Calculated properties

Within WC, diamond cubic Si is found to have a K0 of 91 GPa. As measured, it has a bulk modulus of 97.8 GPa (single crystal, 293 K, from single-crystal elastic constants). WMoRuO9 (space group P4mm) (+1% biaxial strain in the (110) plane) was studied in DFT (PBEsol), where its cell parameter a equals 3.776 Å, its c-axis length equals 11.42 Å, its volumetric mass density equals 5.354 g cm⁻³, its average nearest-neighbour interatomic distance equals 1.868 Å, its minimum first-shell coordination distance d_min of O equals 1.843 Å and its longest O–X distance (X = first-shell neighbor) equals 1.987 Å. NiSi3P4 (space group I-42m) (at 2 GPa) was studied in DFT (PBE), where its cell volume per atom equals 17.4 Å^3/atom. Measurements on NiSi3P4 (I-42m) at ambient pressure find a volume of 17.22 Å³/atom (diffraction). cubic ordered NaBr0.75Cl0.25 (space group Pm-3m) was studied in DFT (PBE) (remark: without LO-TO splitting), where its highest phonon wavenumber at q = 0 (without LO–TO splitting) equals 150 cm⁻¹. Within DFT (PBEsol), BiOF (space group Pbcm) is found to have a cell volume per atom of 14.6 Å^3/atom. Experiment gives BiOF (P4/nmm) a volume of 14.66 Å³/atom (diffraction). Within DFT (PBE), hexagonal LuAuSn (space group P63mc) (external pressure of 6 GPa) is found to have a total DOS at the Fermi energy of 0.149 states/eV per atom. Within optB86b-vdW, orthorhombic ordered Ba0.75Sr0.25Si2 (space group Cmmm) is found to have a computed electronic band gap of 0.00 eV. Within SCAN, orthorhombic GaBNSb (space group Pmm2) (external pressure of 6 GPa) (remark: doubtful) is found to have an average vF of 8.242 10⁵ m/s. Within HSE06 hybrid DFT, 3C-SiC (space group F-43m) is found to have a computed direct gap Eg,dir of 5.755 eV. In the lab, it shows a smallest direct gap of 6.0 eV (3C, 298 K). Within DFT (PBE), VNi12Ga3 (space group P4/mmm) is found to have a cell volume per atom of 11.3 Å^3/atom. orthorhombic ordered Hf0.25Zr0.75O2 (space group Pmm2) (uniaxial [001] strain of +1.2%) was studied in HSE06@PBE, where its computed direct gap Eg,dir equals 6.306 eV. Within DFT (PBEsol), tetragonal HfSi4C5 (space group I-4m2) is found to have an electron effective mass of 0.29 m0. MnCoAgSn (space group F-43m) was studied in DFT (PBEsol), where its net magnetization equals 1.06 μB per atom. magnetite (Fe3O4) (external pressure of 4 GPa) was studied in r2SCAN meta-GGA, where its electronic DOS in a window of about ±0.4 eV centered on the Fermi energy equals 0.407 states/eV per atom, its DOS spin polarization near EF equals -83.16 % and its maximum local spin moment equals 3.758 μ_B. As measured, Fe3O4 (Fd-3m) at ambient pressure has an ordered moment of 4 μB (powder, for Fe, 298 K, A (tetrahedral) site, room temperature uncertain). A nanosheet of MoTe2 (biaxial strain ε∥ = -2.4%) was studied in Stillinger-Weber (force field), where its E_strain equals 14.96 meV atom⁻¹ and its mean in-plane 2D stress (positive = tensile) equals -2.826 N/m. monoclinic HfTaSe4 (space group P2/m) was studied in PBE+D3(BJ), where its cell volume per atom equals 22.4 Å^3/atom.